When Ga4Te3S [P3m1] is calculated with HSE06@PBE, the theoretical maximum gap around the Fermi energy is 0.684 eV and the theoretical HOMO-LUMO energy gap ΔE_HL is 0.684 eV.
When gamma-germanium nitride [Fd-3m, cubic] is calculated with HSE06@PBE, the theoretical maximum gap around the Fermi energy is 3.333 eV and the theoretical HOMO-LUMO energy gap ΔE_HL is 3.333 eV.
We ran GFN1-xTB (tight binding) on a neutral S vacancy (site 5 of 6) in WMo3S6Se2 [Cm] (24-atom cell) (remark: doubtful: it relaxed to a cell whose proportions differ from the given one's by over 8%) and found that its theoretical maximum gap around the Fermi energy is 0.415 eV and its theoretical HOMO-LUMO energy gap ΔE_HL is 0.415 eV.
We ran LDA on a neutral hydrogen interstitial defect in trigonal InGaAlN₃ [P3m1, trigonal] (24 atoms/cell) and found that its theoretical maximum gap around the Fermi energy is 0.842 eV and its theoretical HOMO-LUMO energy gap ΔE_HL is 0.000 eV.
We ran LDA on trigonal ZnAl₂SiO₆ [P-3m1, trigonal] and found that its theoretical maximum gap around the Fermi energy is 0.564 eV and its theoretical HOMO-LUMO energy gap ΔE_HL is 0.564 eV.
We ran optB88-vdW on orthorhombic BaSrHf₂O₆ [Cmmm, orthorhombic] and found that its theoretical maximum gap around the Fermi energy is 3.599 eV and its theoretical HOMO-LUMO energy gap ΔE_HL is 3.599 eV.
We ran PBE0@PBE on a gold dopant on a magnesium site (site 1 of 2) in monoclinic Mg₂ZnO₃ [C2/m, monoclinic] (1 out of 12) (remark: doubtful) and found that its theoretical maximum gap around the Fermi energy is 2.520 eV.
We ran r2SCANh on a neutral hydrogen interstitial defect in tetragonal CaPbMo₂O₈ [I-4, tetragonal] (24 atoms/cell) (remark: doubtful) and found that its theoretical maximum gap around the Fermi energy is 1.792 eV.
When Si0.5Ge0.5 (alloy, amorphous) is measured, the optical gap is 1.45 eV (film, hydrogenated a-Si,Ge:H, about 50 at.% Ge, glow discharge, Tauc plot). We ran r2SCAN on a neutral missing silicon atom in zincblende SiGe [F-43m, cubic] (32 atoms/cell) and found that its theoretical maximum gap around the Fermi energy is 0.273 eV and its theoretical HOMO-LUMO energy gap ΔE_HL is 0.000 eV.
When orthorhombic GaAl₅As₆ [Pmm2, orthorhombic] is calculated with HSE06+D3(BJ)-ATM, the theoretical maximum gap around the Fermi energy is 2.082 eV and the theoretical HOMO-LUMO energy gap ΔE_HL is 2.082 eV.
Experimentally, BN (P-6m2) has an optical gap of 6.04 eV (deep-UV cryogenic micro-photoluminescence of the exciton). When hexagonal boron nitride [P-6m2, hexagonal] is calculated with r2SCAN+rVV10, the theoretical maximum gap around the Fermi energy is 4.863 eV and the theoretical HOMO-LUMO energy gap ΔE_HL is 4.863 eV.
Experimentally, undoped ZrSiO4 (phase not stated) has a band gap of 6.5 eV (approximate). When Nb substituting for Zr in reidite (ZrSiO4) [I41/a] (1 in 4) is calculated with PBE, the theoretical maximum gap around the Fermi energy is 2.659 eV and the theoretical HOMO-LUMO energy gap ΔE_HL is 1.039 eV.
We ran PBE on Nb substituting for Ta in KNaTa2O6 [P4/mmm] (1 in 6) and found that its theoretical maximum gap around the Fermi energy is 2.001 eV and its theoretical HOMO-LUMO energy gap ΔE_HL is 2.001 eV.
We ran r2SCAN+D3(BJ) on TiSnS2Se2 [P3m1] and found that its theoretical maximum gap around the Fermi energy is 0.406 eV and its theoretical HOMO-LUMO energy gap ΔE_HL is 0.406 eV.
Experimentally, Hg3Te2Br2 (I213) has a band gap of 2.7 eV (cubic). We ran HSE06@PBE on cubic Hg₃Te₂Br₂ [I2₁3, cubic] and found that its theoretical maximum gap around the Fermi energy is 2.784 eV and its theoretical HOMO-LUMO energy gap ΔE_HL is 2.784 eV.
We ran PBE0 on N substituting for O (site 1 of 3) in Mg3Zn2O5 [R-3m] (1 in 20) and found that its theoretical maximum gap around the Fermi energy is 2.766 eV, its theoretical HOMO-LUMO energy gap ΔE_HL is 0.000 eV, its total spin magnetic moment of the cell is 1 μ_B and its max. atomic spin moment m_s is 0.566 μ_B.
When a neutral missing nitrogen atom (next to 3 Si) in tetragonal GeSi₅N₈ [I-4, tetragonal] (28 atoms/cell) is calculated with PBE, the theoretical maximum gap around the Fermi energy is 1.168 eV and the theoretical HOMO-LUMO energy gap ΔE_HL is 0.091 eV.
When a selenium dopant on a sulfur site (site 2 of 6) in trigonal HgZnS₂ [P3m1, trigonal] (1 out of 18) is calculated with PBE+D3(BJ), the theoretical maximum gap around the Fermi energy is 0.257 eV and the theoretical HOMO-LUMO energy gap ΔE_HL is 0.257 eV.
We ran HSE06 on orthorhombic MgZnGeO₄ [Imma, orthorhombic] and found that its theoretical maximum gap around the Fermi energy is 3.987 eV and its theoretical HOMO-LUMO energy gap ΔE_HL is 3.987 eV.
When a tantalum dopant on a tin site in tetragonal SnSiO₄ [I4₁/amd, tetragonal] (with 25% tantalum) is calculated with PBEsol, the theoretical maximum gap around the Fermi energy is 1.969 eV and the theoretical HOMO-LUMO energy gap ΔE_HL is 0.000 eV.
When tetragonal lead titanate is calculated with HSE06, the theoretical maximum gap around the Fermi energy is 2.898 eV and the theoretical HOMO-LUMO energy gap ΔE_HL is 2.898 eV.
When Ru4GeSi3 [R3] is calculated with PBE0, the theoretical maximum gap around the Fermi energy is 1.569 eV and the theoretical HOMO-LUMO energy gap ΔE_HL is 1.569 eV.
We ran PBEsol on a neutral missing scandium atom in rhombohedral ScAl₃O₆ [R3, rhombohedral] (40 atoms/cell) and found that its theoretical maximum gap around the Fermi energy is 4.678 eV and its theoretical HOMO-LUMO energy gap ΔE_HL is 0.000 eV.
We ran HSE03 on orthorhombic Pb₂TiHfO₆ [Pmm2, orthorhombic] and found that its theoretical maximum gap around the Fermi energy is 3.270 eV and its theoretical HOMO-LUMO energy gap ΔE_HL is 3.270 eV.
We ran PBE on a neutral S vacancy (site 1 of 4) in Hf3ZrS8 [P-3m1] (36-atom cell) (remark: doubtful) and found that its theoretical maximum gap around the Fermi energy is 0.654 eV.
When monoclinic Mg₂SnSiN₄ [Pc, monoclinic] is calculated with BLYP, the theoretical maximum gap around the Fermi energy is 2.415 eV and the theoretical HOMO-LUMO energy gap ΔE_HL is 2.415 eV.
We ran SCAN on CuPt-ordered GaAlAs₂ and found that its theoretical maximum gap around the Fermi energy is 1.143 eV and its theoretical HOMO-LUMO energy gap ΔE_HL is 1.143 eV.
We ran GFN1-xTB (tight binding) on trigonal Ge₂Si [P3m1, trigonal] and found that its theoretical maximum gap around the Fermi energy is 0.263 eV and its theoretical HOMO-LUMO energy gap ΔE_HL is 0.263 eV.
We ran r2SCAN on rhombohedral SnGe₅N₈ [R-3m, rhombohedral] and found that its theoretical maximum gap around the Fermi energy is 1.743 eV and its theoretical HOMO-LUMO energy gap ΔE_HL is 1.743 eV.
When a neutral silicon-on-germanium antisite (4-fold site) in rhombohedral Ge₃Si₃N₈ [R-3m, rhombohedral] (28 atoms/cell) is calculated with HSE06@PBE, the theoretical maximum gap around the Fermi energy is 3.653 eV and the theoretical HOMO-LUMO energy gap ΔE_HL is 3.653 eV.
When tetragonal Pb₂CO₃Br₂ [P4/mbm, tetragonal] is calculated with HSE06@PBE, the theoretical maximum gap around the Fermi energy is 3.749 eV and the theoretical HOMO-LUMO energy gap ΔE_HL is 3.749 eV.
When a sulfur dopant on a selenium site in cubic Ca₄Te₃Se [Pm-3m, cubic] (1 out of 4) is calculated with HSE06@PBE, the theoretical maximum gap around the Fermi energy is 2.481 eV and the theoretical HOMO-LUMO energy gap ΔE_HL is 2.481 eV.